Computed values

Calculations on In3AuAl2Sb6 (Pmm2) with TASK yield a density of states within about 0.4 eV of the Fermi level of 0.318 states/eV per atom.
Calculations on PdNO2F6 (#65) with SOGGA yield a density of states within about 0.2 eV of the Fermi level of 0.637 states/eV per atom, a spin polarisation near the Fermi level of -62.93 % and a largest spin moment on one atom of 0.372 μB.
Calculations on MnCo4Pd (P3m1) with DFT-r2SCAN yield a net moment of 1.89 μB per atom.
Experiment gives unstrained SrNiO3 (P63/mmc) a = 5.355, c = 4.86 Å. Calculations on hexagonal SrNiO3 (P63/mmc) (-1.5% uniaxial strain along [1-100]) with DFT-HSE06 yield a lattice constant a of 5.331 Å, a lattice constant c of 4.739 Å, a density of 5.478 g/cm³, a mean distance to the nearest neighbour of 2.008 Å, a shortest distance from Sr to its first shell of neighbours of 2.659 Å and a longest distance from Sr to its first shell of neighbours of 2.913 Å.